Simulation summary

orthorhombic TaV₂C (Cmcm) | r²SCAN | length of lattice vector a: 3.081 angstrom | length of lattice vector b: 8.845 angstrom | c: 6.946 angstrom | ρ: 10.35 g cm⁻³ | mean nearest-neighbor separation: 2.245 angstrom
Hf2Sc4CuAu (Pmmm) | r²SCAN | length of lattice vector a: 3.203 angstrom | length of lattice vector b: 6.405 angstrom | c: 8.095 angstrom | ρ: 7.973 g cm⁻³ | mean nearest-neighbor separation: 2.950 angstrom | shortest Au–neighbor distance in the first coordination shell: 2.901 angstrom
monoclinic InGaAl₂P₂SbAs (Cm), biaxial ε∥ = -2%, (010) plane | r²SCAN | length of lattice vector a: 14.91 angstrom | length of lattice vector b: 4.124 angstrom | c: 6.944 angstrom | ρ: 4.361 g cm⁻³ | mean nearest-neighbor separation: 2.445 angstrom | shortest Ga–neighbor distance in the first coordination shell: 2.442 angstrom
orthorhombic W₃TaB₄ (Amm2), biaxial ε∥ = +1%, (100) plane | r²SCAN | length of lattice vector a: 6.164 angstrom | length of lattice vector b: 3.227 angstrom | c: 8.612 angstrom | ρ: 15.04 g cm⁻³ | mean nearest-neighbor separation: 2.096 angstrom | shortest W–neighbor distance in the first coordination shell: 2.330 angstrom
monoclinic ZnTa₂O₆ (C2), biaxial ε∥ = -2.4%, (001) plane | r²SCAN | length of lattice vector a: 9.708 angstrom | length of lattice vector b: 3.757 angstrom | c: 6.464 angstrom | ρ: 7.948 g cm⁻³ | mean nearest-neighbor separation: 1.875 angstrom | shortest O–neighbor distance in the first coordination shell: 1.805 angstrom
CdHg3Zn4Se8 (P3m1) | HSE06 | length of lattice vector a: 4.189 angstrom | c: 27.57 angstrom | ρ: 6.373 g cm⁻³ | mean nearest-neighbor separation: 2.535 angstrom
tetragonal Ru₂NiRhAl₂ (P4mm), under 5 GPa | r²SCAN | length of lattice vector a: 2.870 angstrom | c: 18.45 angstrom | ρ: 9.129 g cm⁻³ | mean nearest-neighbor separation: 2.512 angstrom
tetragonal Ti₈Sn (I4/mmm) | r²SCAN | length of lattice vector a: 8.952 angstrom | c: 3.977 angstrom | ρ: 5.228 g cm⁻³ | mean nearest-neighbor separation: 2.850 angstrom
orthorhombic PdAgCuO₄ (Imma), biaxial ε∥ = -0.5%, (001) plane | r²SCAN | length of lattice vector a: 5.580 angstrom | length of lattice vector b: 6.146 angstrom | c: 9.631 angstrom | ρ: 6.874 g cm⁻³ | mean nearest-neighbor separation: 1.989 angstrom | shortest Cu–neighbor distance in the first coordination shell: 1.912 angstrom
monoclinic C₅H₁₄ClN₃ (P2₁/c), under 8 GPa | HSE06+D3 | length of lattice vector a: 6.475 angstrom | length of lattice vector b: 11.28 angstrom | c: 9.352 angstrom | ρ: 1.668 g cm⁻³ | mean nearest-neighbor separation: 1.148 angstrom | shortest Cl–neighbor distance in the first coordination shell: 2.028 angstrom; vs experiment: C5H14ClN3 (P21/c): a = 6.969 Å (120 K, X-ray diffraction, on the paper's own axes)
D022 VPt₃, -2% [001] uniaxial strain | r²SCAN | length of lattice vector a: 3.891 angstrom | c: 7.753 angstrom | ρ: 18.00 g cm⁻³ | mean nearest-neighbor separation: 2.746 angstrom | shortest Pt–neighbor distance in the first coordination shell: 2.746 angstrom | longest center-to-vertex distance in the Pt coordination polyhedron: 2.752 angstrom; vs experiment: unstrained VPt3 (I4/mmm): a = 3.839 Å (X-ray powder diffraction)
orthorhombic ordered Sb₂Se₀.₅Te₂.₅ (Imm2) | GGA-PBEsol | length of lattice vector a: 4.327 angstrom | length of lattice vector b: 6.184 angstrom | c: 22.23 angstrom | ρ: 6.723 g cm⁻³ | mean nearest-neighbor separation: 3.017 angstrom
triclinic Ag₄In₄Se₅S₃ (P1), biaxial ε∥ = -2%, (001) plane | HSE06 | length of lattice vector a: 6.791 angstrom | length of lattice vector b: 7.134 angstrom | c: 8.739 angstrom | ρ: 5.419 g cm⁻³ | mean nearest-neighbor separation: 2.527 angstrom | shortest S–neighbor distance in the first coordination shell: 2.467 angstrom
tetragonal Ba₂RuZnN (P4/mmm) | r²SCAN | length of lattice vector a: 5.752 angstrom | c: 3.808 angstrom | ρ: 5.998 g cm⁻³ | mean nearest-neighbor separation: 2.602 angstrom
orthorhombic Ca₂Pt₂Al (Immm), +1.5% [001] uniaxial strain | r²SCAN | length of lattice vector a: 4.109 angstrom | length of lattice vector b: 5.699 angstrom | c: 9.172 angstrom | ρ: 7.689 g cm⁻³ | mean nearest-neighbor separation: 2.733 angstrom | shortest Al–neighbor distance in the first coordination shell: 2.510 angstrom
monoclinic V₃NiO₈ (Cm) | r²SCAN | length of lattice vector a: 11.81 angstrom | length of lattice vector b: 3.715 angstrom | c: 6.368 angstrom | ρ: 4.214 g cm⁻³ | mean nearest-neighbor separation: 1.774 angstrom | lattice parameter β (conventional cell): 106.7 °